Simulation summary

At the r2SCAN+D3(BJ) level, 1T-SnSe2 [P-3m1] (-1% uniaxial strain along [0001]) shows a length of lattice vector a of 3.829 angstrom, a crystal density of 5.872 g cm⁻³, a mean NN distance of 2.713 angstrom, a shortest Sn nearest-neighbour distance of 2.713 angstrom, a d_max from Sn to its first coordination shell of 2.713 angstrom and an average transverse strain of 0.098 %. As measured, unstrained SnSe2 (P-3m1) has a = 3.811, c = 6.137 Å (powder X-ray diffraction). As measured, unstrained SnSe2 (trigonal, P-3m1) has a density of 6.01 g/cm³.